Computed values

crystal & space group & system & observed & method & result \\
\hline
NH4I & Imm2 & on the lattice of NH4At & - & mBEEF & computed band gap 4.46 eV \\
tetragonal SnO$_{2}$ & I$\bar{4}$ & - & SnO2 (cassiterite, P42/mnm): static permittivity = 13 (natural mineral, dielectric-liquid separation method) & r2SCAN & static dielectric constant 5.2 \\
tetragonal CuPdAs & P4/nmm & - & - & LDA & volume 14.3 Å³ per atom \\
Pt2FePd5 & I4/mmm & - & - & mBEEF & formation energy -0.14 eV per atom \\
B8 MgTe & - & - & MgTe (P63mc): volume = 33.00 Å³/atom (diffraction) & rev-vdW-DF2 & volume 26.6 Å³ per atom \\
rhombohedral VS$_{2}$ & R$\bar{3}$m & biaxially strained by +1.6% in the (0001) plane & - & PBEsol+SOC & density of states within about 0.2 eV of the Fermi level 0.641 states/eV per atom; largest spin moment on one atom 0.418 μB; largest orbital moment on one atom, in size 0.005 μB \\
tetragonal ordered Mg$_{0.25}$Zn$_{0.75}$ZrRh & I4mm & [001] axis strained uniaxially by -1.6% & - & HSE12s & volume 16.6 Å³ per atom \\
tetragonal perovskite SrRuO$_{3}$ & I4/mcm & +2% uniaxial deformation along [001], cell otherwise fixed & unstrained SrRuO3 (orthorhombic perovskite, Pnma): saturation moment per atom = 0.32 μB (single crystal, magnetization) & r2SCAN+SOC & magnetic moment 0.41 μB per atom \\
orthorhombic Fe$_{5}$Ga & Cmmm & biaxially strained by +1.6% in the (001) plane & - & PBEsol & lowest optical phonon at the zone centre (negative if imaginary) 83.24 cm⁻¹ \\
cubic V$_{6}$IrAl & Pm$\bar{3}$ & - & - & PBEsol & Poisson's ratio (Hill average) 0.297; longitudinal speed of sound in a polycrystal 6.535 km/s; transverse speed of sound in a polycrystal 3.511 km/s; elastic Debye temperature 493.3 K \\
SrCaAuSb & F-43m & - & - & LDA & lowest optical phonon at the zone centre (negative if imaginary) 47.67 cm⁻¹ \\
monoclinic Ag$_{2}$AuCu$_{2}$ & Cm & - & - & r2SCAN & formation energy 0.04 eV per atom \\
orthorhombic NbAuZn$_{2}$ & Cmmm & - & - & optB88-vdW & density of states within about 0.4 eV of the Fermi level 0.419 states/eV per atom \\
monoclinic Sn$_{2}$O$_{3}$ & C2/m & - & - & HLE17 & computed band gap 1.79 eV \\
CaMgTe2 & R-3m & -3.6% biaxial strain in the (0001) plane, other dimensions held & - & ωB97X & computed band gap 6.54 eV \\
trigonal InB$_{2}$N$_{3}$ & P3m1 & - & - & r2SCAN & lowest optical phonon at the zone centre (negative if imaginary) 61.19 cm⁻¹ \\